First-principles data

Crystal  Space group  System  Functional  Remark  Result  expt.
CoPtAl2  P4/mmm  -  BLYP  -  electronic DOS in a window of about ±0.2 eV centered on the Fermi energy 0.362 states/eV per atom; average electron speed at the Fermi level 6.155 10⁵ m/s; spin polarisation of the electronic states near the Fermi level 15.41 %; maximum local spin moment 0.723 μ_B  -
GeSiSn₂  P3m1, trigonal  under biaxial strain of +0.75% in the (0001) plane  LDA  -  lowest optical-branch frequency at the BZ center (negative for an imaginary mode) 45.53 cm⁻¹  -
rocksalt indium monoselenide  Fm-3m, cubic  -  PBE+D3  -  enthalpy of formation -0.47 eV/atom  InSe (phase not stated): formation enthalpy -118 kJ/mol (powder, 298.15 K, uncertainty 13 kJ/mol, auxiliary data not documented, oxygen combustion calorimetry)
PtSe₆Zr₂  -  2D sheet  PBE  -  electron affinity (EA) 4.80 eV  -
GeSb₂SeTe₃  -  2D sheet  rev-vdW-DF2  doubtful  IP 5.95 eV  -
As₂CsTe₇V  C2, monoclinic  -  MACE-MPA-0 (machine-learned potential)  -  V/N 40.9 Å^3/atom  -
Mn2NiCo  Pmm2  -  PBE  -  V/N 10.6 Å^3/atom  -
GeSSe  P3m1  -  LDA  -  C33 36.35 GPa; C44 14.36 GPa  -
Be₄SSe₃  P-43m, cubic  under biaxial strain of -2% in the (111) plane  LDA  -  V/N 15.2 Å^3/atom  -
CO₄Si  Cmmm, orthorhombic  at p = 4 GPa  PBE+D3(BJ)  -  maximum first-shell O–neighbour separation r_max 1.672 angstrom; ΔV/V -5.188 %  -
indium monotelluride  P-6m2, hexagonal  -  HSE06@PBE  -  calculated band-gap energy 0.72 eV  InTe (tetragonal TlSe-type, I4/mcm): band gap 0.4 eV (77 K, scanning tunnelling spectroscopy)
TlI-type tin monosulfide  -  uniaxial [001] strain of +1.6%  PBE0@PBE  doubtful  calculated band-gap energy 1.41 eV  unstrained SnS (orthorhombic, Pnma): band gap 1.08 eV (single crystal, 300 K, indirect, optical absorption)